DFT results

Compound, Symmetry, Case, Theory, Remark, Calculated band-gap energy [eV], measured
zinc blende gallium(III) nitride, -, "(110) surface, thickness t = 6.4 Å", BLYP, -, 1.3, "bulk GaN (zinc-blende, F-43m): band gap = 3.27 eV (approximate value)"
AlBN2, "P3m1, trigonal", "(11-20) surface, thickness t = 10.0 Å", r²SCAN+rVV10, -, 3.0, -
ordered In0.5Al0.5Sb, "I-42d, tetragonal", "(110) surface, thickness t = 9.0 Å", HSE06@PBE, -, 1.3, -
In4NAs3, "R3m, rhombohedral", "(11-20) surface, thickness t = 6.1 Å", r2SCAN, -, 0.7, -
WMoS2Se2, Cm, "sheet, 1 layer", HSE06@PBE, -, 2.3, "WMoS2Se2 (alloy, P63/mmc): optical gap = 1.74 eV (nanostructure, UV-Vis absorbance)"
NbWO4, "P-421m, tetragonal", -, HSE06, -, 0.0, -
AlIn2P2Sb, "Imm2, orthorhombic", "(010) surface, thickness t = 10.6 Å", PBE0@PBE, -, 1.6, -
Al2Ti, "Cmmm, orthorhombic", "(010) surface, thickness t = 18.1 Å", PBEsol, -, 0.0, -
SnTiO4, "I-4m2, tetragonal", -, HSE03, -, 3.6, -
YCoO3 (yttrium cobaltite), "R-3c, rhombohedral", "(11-20) surface, thickness t = 7.9 Å", PBE, doubtful: the gap is so narrow that the bands may be crossed or inverted, 0.0, -
NbTiSi2, "Immm, orthorhombic", "(100) surface, thickness t = 7.2 Å", PBE, -, 0.0, -
CSi4, "C2/m, monoclinic", "(110) surface, thickness t = 4.8 Å", PBE, -, 0.0, "Si0.8C0.2 (alloy, amorphous): band gap = 2.0 eV (film, plasma-deposited from SiH4 and C2H4)"
Cd2As2O7 (cadmium pyroarsenate), -, "(110) surface slab, approximately 11 Å thick", PBEsol, -, 1.9, -
TaAlCSi, "R3m, rhombohedral", "(11-20) surface, thickness t = 7.6 Å", PBEsol, -, 0.0, -
Lu2Se3 (lutetium(III) selenide), "Immm, orthorhombic", "(010) surface, thickness t = 8.3 Å", r2SCAN, -, 1.9, -
γ-copper iodide, "F-43m, cubic", "(110) surface, thickness t = 14.7 Å", HSE03, -, 2.7, bulk CuI (F-43m): band gap = 2.95 eV
ordered Hf0.5Ti0.5CuGe, "I4mm, tetragonal", "(100) surface, thickness t = 3.7 Å", PBEsol, -, 0.0, -
ZnReHf2, "Fm-3m, cubic", "(110) surface, thickness t = 9.2 Å", PBEsol, -, 0.0, -
ordered Ge0.25Si0.75, "Pmc21, orthorhombic", "(010) surface, hydrogen-terminated film, 6.7 Å thick", PBEsol, -, 1.0, -
NbTi2ZrN4, "R3m, rhombohedral", "(11-20) surface, thickness t = 4.6 Å", PBE, -, 0.0, -
ZrN, P63/mmc, "(11-20) surface, 11.1 Å film", WC, -, 0.0, "bulk ZrN (Fm-3m): band gap = 0 eV (a metal, no gap)"
NaSbTeSe, "P2/m, monoclinic", -, PW91, -, 0.5, -
MgSiO3 (magnesium metasilicate), "C2/m, monoclinic", -, HSE06@PBE, -, 6.5, "MgSiO3 (enstatite, Pbca): band gap = 8.8 eV (300 K, normal-incidence specular reflectance)"
K2LiAs, Cmcm, -, PBE, -, 0.7, -